crystal	symmetry	system	expt.	theory	result
Ga3PAs2	P63mc	-	-	PBE	density 4.749 g/cm³; mean distance to the nearest neighbour 2.435 Å; lattice constant a 3.993 Å; lattice constant c 19.75 Å
Cu1 O3 Zn2	Cm	-	-	PBEsol	density 5.769 g/cm³; mean distance to the nearest neighbour 1.947 Å; lattice constant a 16.62 Å; lattice constant b 3.201 Å; lattice constant c 5.561 Å; β of the conventional cell 109.4 °
Li2Mg	Cmcm	-	-	PBE	density 1.031 g/cm³; mean distance to the nearest neighbour 2.939 Å; lattice constant a 4.889 Å; lattice constant b 10.22 Å; lattice constant c 4.924 Å; mean distance from the Mg site to its 14 nearest neighbours 3.186 Å
B1 In1 P2	P3m1	-	-	PBE	density 4.240 g/cm³; mean distance to the nearest neighbour 2.141 Å; lattice constant a 3.653 Å; lattice constant c 6.356 Å; mean distance from the In site to its 4 nearest neighbours 2.475 Å
O5 Ta2	I4/mmm	-	O5 Ta2 (phase not stated): density = 7.8 g/cm³	PBE	density 5.436 g/cm³; mean distance to the nearest neighbour 1.923 Å; lattice constant a 5.295 Å; lattice constant c 9.631 Å; shortest distance from Ta to another atom 1.900 Å
AlGaAs2	Cm	-	-	PBEsol	density 4.486 g/cm³; mean distance to the nearest neighbour 2.454 Å; lattice constant a 17.45 Å; lattice constant b 4.015 Å; lattice constant c 8.031 Å; β of the conventional cell 103.3 °
orthorhombic SrF2	-	-	SrF2 (cubic, Fm-3m): density = 4.277 g/cm³ (single crystal, 300 K)	PBEsol	density 4.787 g/cm³; mean distance to the nearest neighbour 2.451 Å; lattice constant a 6.257 Å; lattice constant b 3.769 Å; lattice constant c 7.391 Å; mean distance from the Sr site to its 7 nearest neighbours 2.487 Å
C1 Pr3 Zn1	Pm-3m	-	-	PBE	density 6.719 g/cm³; mean distance to the nearest neighbour 2.697 Å; lattice constant a 4.981 Å; mean distance from the Zn site to its 12 nearest neighbours 3.522 Å
FeCoPdMn	Pmmm	-	-	PBEsol	density 9.053 g/cm³; mean distance to the nearest neighbour 2.534 Å; lattice constant a 3.082 Å; lattice constant b 4.023 Å; lattice constant c 4.085 Å; mean distance from the Mn site to its 12 nearest neighbours 2.653 Å
Co1 S2 Sb6	P-62m	-	-	LDA	density 7.159 g/cm³; mean distance to the nearest neighbour 2.808 Å; lattice constant a 7.830 Å; lattice constant c 3.729 Å; mean distance from the S site to its 9 nearest neighbours 3.088 Å
Cs1 F1 Ge1 I2	Pm	-	-	PBEsol	density 4.351 g/cm³; mean distance to the nearest neighbour 2.669 Å; lattice constant a 5.966 Å; lattice constant b 7.899 Å; lattice constant c 7.768 Å; β of the conventional cell 94.20 °
Ga1 N1	P63/mmc	-	Ga1 N1 (wurtzite, P63mc): density = 6.095 g/cm³ (300 K)	PBE	density 5.948 g/cm³; mean distance to the nearest neighbour 1.920 Å; lattice constant a 3.325 Å; lattice constant c 4.884 Å; shortest distance from Ga to another atom 1.920 Å
Nb1 S4 Ti1	P21/c	-	-	PBEsol	density 4.021 g/cm³; mean distance to the nearest neighbour 2.380 Å; lattice constant a 6.372 Å; lattice constant b 6.156 Å; lattice constant c 6.376 Å; β of the conventional cell 117.3 °
Ba3 F2 In2 O5	I4/mmm	-	a = 4.18, c = 22.82 Å (joint powder X-ray and neutron refinement)	PBEsol	density 6.387 g/cm³; mean distance to the nearest neighbour 2.335 Å; lattice constant a 4.186 Å; lattice constant c 22.54 Å; mean distance from the F site to its 14 nearest neighbours 3.144 Å
zinc-blende CdO	-	under biaxial strain of -2% in the (110) plane	unstrained CdO (rock-salt, Fm-3m): density = 8.2 g/cm³	PBEsol	density 6.625 g/cm³; mean distance to the nearest neighbour 2.185 Å; shortest distance from O to its first shell of neighbours 2.185 Å; longest distance from O to its first shell of neighbours 2.192 Å; strain normal to the (110) plane 2.661 %
Co1 Fe1 Mn1 Ni9	Amm2	-	-	PBEsol	density 9.087 g/cm³; mean distance to the nearest neighbour 2.445 Å; lattice constant a 3.488 Å; lattice constant b 4.938 Å; lattice constant c 14.81 Å; mean distance from the Co site to its 12 nearest neighbours 2.454 Å